intermetallic Co4AgAl5(1 1 0) in P4/mmm, film thickness 4.0 Å by LDA -> electronic density of states near the Fermi level (within about 0.2 eV) 1.199 states/eV per atom
titanium niobium carbide TiNb4C4 in I4/m by PBEsol+DMFT -> highest long-lived on-site d-electron moment in the paramagnetic (PM) phase 0.179 Bohr magnetons, largest instantaneous d-electron local moment 1.663 Bohr magnetons, quasiparticle mass enhancement 1.112
intermetallic LuPtAl in Pnma by PBEsol -> electronic density of states near the Fermi level (within about 0.4 eV) 0.462 states/eV per atom
calcium bismuth oxide CaBi2O4 in C2/m by mBEEF -> formation energy from the elements -1.85 eV per atom
NiAsO4(1 1 0) in I41md, film thickness 13.2 Å by r2SCAN+rVV10 -> ionization potential 7.48 eV
intermetallic Ti8TaWCo6 in I4/mmm by EAM (force field) -> compression modulus 137 GPa
intermetallic YRhZn(10-10) in P-62m, film thickness 18.3 Å by r²SCAN -> nearest-neighbor distance averaged over all atoms 2.694 Å, slab thickness between the outermost nuclei 16.99 Å, shortest nearest-neighbor distance 2.541 Å
intermetallic Ag4Al3(0 1 0) in Cm, film thickness 4.4 Å by HISS -> calculated E_g 0.00 eV
hafnium silicide Hf2Si in I4/mcm, substitutional Na impurity at the Hf site (NaHf), substituted fraction x = 1/16 by PBEsol -> electronic density of states near the Fermi level (within about 0.4 eV) 0.629 states/eV per atom
intermetallic Gd2AgZn(1 1 0) in P4/mmm, film thickness 7.6 Å by SevenNet-l3i5 (machine-learned potential) -> surface energy per unit area 0.65 J m-2
iridium bismuth oxide Ir2BiO6 in P-31m by r²SCAN (remark: not the ground state) -> length of lattice vector a 5.275 Å, lattice parameter c 4.788 Å, calculated density 9.924 g/cc, nearest-neighbor distance averaged over all atoms 2.021 Å, shortest nearest-neighbor distance 1.980 Å
intermetallic MnRhPtAl in F-43m by r²SCAN (remark: without LO-TO splitting) -> highest Γ-point phonon frequency 280 cm-1
intermetallic Ni3Sn in I4/mmm, substitutional Al impurity at the Sn site (AlSn), substituted fraction x = 1/8 by HSE06 -> energy of substitution -0.72 eV
AlGa3P2As2 in Amm2, substitutional Si impurity at the As site (SiAs), substituted fraction x = 1/8 by HSE06 -> calculated largest energy gap near the Fermi level 1.432 eV, calculated energy gap between occupied and unoccupied states 0.000 eV
platinum telluride Pt2Te3 in C2/m, substitutional W impurity at the Pt site (WPt) (next to 3 Pt and 3 Te), substituted fraction x = 1/12 by HSE06 (remark: doubtful: it includes the strain energy of another functional's geometry) -> energy of substitution 2.25 eV
manganese antimonide Mn3Sb, thin (111)-oriented layer, thickness ≈ 9 Å, Ni substituted for the outermost Mn by PBEsol -> total magnetic moment per atom 0.97 μB/atom
manganese rhodium phosphide MnRhP in Pnma, (0 1 0) slab, film thickness 5.4 Å by HSE06 -> electron work function 4.42 eV
nickel indium tin selenide Ni3InSnSe2 in R-3m, substitutional Te impurity at the Se site (TeSe), substituted fraction x = 1/8 by PBEsol -> electronic density of states near the Fermi level (within about 0.4 eV) 0.526 states/eV per atom
calcium molybdenum oxide CaMoO4 in I41/amd, neutral O vacancy (VO), 48-atom supercell by PBEsol -> calculated largest energy gap near the Fermi level 2.678 eV, calculated energy gap between occupied and unoccupied states 1.063 eV [experiment: undoped CaMoO4 (I41/a): band gap 3.87 eV (powder, optical band gap)]
intermetallic Y4ZnGa3(1 0 0) in Imm2, film thickness 9.9 Å by r2SCAN+rVV10 -> electronic density of states near the Fermi level (within about 0.2 eV) 0.902 states/eV per atom
Al7GaAs4Sb4 in R3m, neutral Sb vacancy (VSb) (site 2 of 4), 48-atom supercell by PBEsol -> average displacement of first-nearest-neighbor atoms away from the defect site -0.696 Å, maximum change in position of a host atom 1.409 Å
titanium tin oxide Ti6Sn2O in P-3m1, (0001) slab, film thickness 14.2 Å by r²SCAN -> nearest-neighbor distance averaged over all atoms 2.270 Å, slab thickness between the outermost nuclei 12.47 Å, shortest nearest-neighbor distance 2.070 Å
magnesium beryllium zinc telluride MgBeZn2Te4 in P3m1 by r²SCAN -> length of lattice vector a 4.285 Å, lattice parameter c 14.26 Å
aluminum indium vanadium oxide AlInV2O8 in C2/m by GAM -> harmonic average of the effective mass of holes over crystal directions 2.131 m_e, G_VRH 52.17 GPa, Hill Young's modulus E_H 131.6 GPa, largest normal-mode wavenumber at the simulation cell's Brillouin-zone center 912.5 cm-1, ΔE_mix vs. Cmcm InVO4 and Cmcm AlVO4 -3.282 meV atom⁻¹, Poisson's ratio from the Hill-averaged bulk and shear moduli 0.261